revPBE+D3 predicts that C54 TiSi2 (#70) has an atomic volume of 13.2 Å³ per atom. In the lab, it shows a volume of 14.14 Å³/atom (diffraction). revPBE+D3 predicts that BaTe4O9 (#15) has a computed bandgap of 2.98 eV. r2SCAN+D3 predicts that double perovskite Ba2NiWO6 has a compressional wave velocity v_p of 5.71 km/s, a S-wave velocity V_S of 3.18 km/s and a Θ_D of 447 K. r2SCANh predicts that t-Te has a computed bandgap of 1.11 eV. Experimentally, it has a band gap of 0.33 eV.